Calculated properties

GaAg in #221 by DFT-r2SCAN => near-Fermi-level density of states (DOS, window half-width ≈ 0.2 eV) 0.346 states/eV per atom, average electron speed at the Fermi level 12.17 10⁵ m/s, C11 64.98 GPa, C12 82.58 GPa, C44 0.38 GPa
Pb₂TiNbO₆ in #123 by LAK => near-Fermi-level density of states (DOS, window half-width ≈ 0.2 eV) 0.242 states/eV per atom, degree of spin polarisation around EF 26.69 %, maximum site-projected spin moment 0.379 Bohr magnetons
ZrMoS₃Te in #156 by r²SCAN+rVV10 => near-Fermi-level density of states (DOS, window half-width ≈ 0.2 eV) 0.595 states/eV per atom
BaNi2AsSb in I4mm, +4.5% uniaxial strain along [001], other dimensions held by DFT-PBEsol => near-Fermi-level density of states (DOS, window half-width ≈ 0.2 eV) 0.727 states/eV per atom, elastic strain energy 6.623 meV/atom, uniaxial stress σ (positive in tension) 2.328 GPa
Ba in Im-3m by DFT-PBE => near-Fermi-level density of states (DOS, window half-width ≈ 0.2 eV) 1.281 states/eV per atom, shear modulus (VRH average) 5.77 GPa, Young's modulus (Voigt–Reuss–Hill average) 14.22 GPa, C11 11.97 GPa, C12 7.29 GPa, C44 10.39 GPa [experimental value: shear modulus 4.86 GPa, Young's modulus 12.85 GPa (bcc (A2), 298 K), C11 12.6 GPa (single crystal), C12 8 GPa (single crystal), C44 9.5 GPa (300 K, inelastic neutron scattering)]
Gd₂SeP in #166, under biaxial strain of +1.5% in the (0001) plane by DFT-PBEsol (remark: doubtful) => near-Fermi-level density of states (DOS, window half-width ≈ 0.2 eV) 0.559 states/eV per atom
TiVS₂Se₂ in #10 by DFT (LDA) => near-Fermi-level density of states (DOS, window half-width ≈ 0.2 eV) 0.623 states/eV per atom, maximum site-projected spin moment 0.001 Bohr magnetons
PtCoO2 in R-3m by SCAN (remark: doubtful) => near-Fermi-level density of states (DOS, window half-width ≈ 0.2 eV) 0.135 states/eV per atom
MoRu in #187, -2% uniaxial deformation along [112̄0] by DFT (LDA) => near-Fermi-level density of states (DOS, window half-width ≈ 0.2 eV) 0.872 states/eV per atom, average electron speed at the Fermi level 5.229 10⁵ m/s
HfZr₄C₂N₃ in #160, at 8 gigapascals by SCAN => near-Fermi-level density of states (DOS, window half-width ≈ 0.2 eV) 0.222 states/eV per atom
TiMoN₂ in #164, (0001)-plane biaxial strain: +1.5%, cell clamped out of plane by DFT-r2SCAN (remark: doubtful) => near-Fermi-level density of states (DOS, window half-width ≈ 0.2 eV) 0.329 states/eV per atom
TiCo2Al2 in I4mm, +1% uniaxial strain along [100] by DFT-PBE => near-Fermi-level density of states (DOS, window half-width ≈ 0.2 eV) 0.732 states/eV per atom
FeNbAs₂Cl₂ in #187, (0001)-plane biaxial strain: +2%, cell clamped out of plane by DFT-PBE => near-Fermi-level density of states (DOS, window half-width ≈ 0.2 eV) 0.587 states/eV per atom, degree of spin polarisation around EF 24.86 %, maximum site-projected spin moment 0.443 Bohr magnetons
simple cubic elemental silicon by DFT (LDA) => near-Fermi-level density of states (DOS, window half-width ≈ 0.2 eV) 0.415 states/eV per atom, average electron speed at the Fermi level 13.35 10⁵ m/s
CuZnO₂ in #187 by DFT-r2SCAN => near-Fermi-level density of states (DOS, window half-width ≈ 0.2 eV) 0.246 states/eV per atom, average electron speed at the Fermi level 3.561 10⁵ m/s, degree of spin polarisation around EF -58.98 %, maximum site-projected spin moment 0.632 Bohr magnetons
VSnS₂Se₂ in #156, under biaxial strain of +0.75% in the (0001) plane by DFT (LDA) => near-Fermi-level density of states (DOS, window half-width ≈ 0.2 eV) 0.308 states/eV per atom, degree of spin polarisation around EF 74.79 %, maximum site-projected spin moment 1.149 Bohr magnetons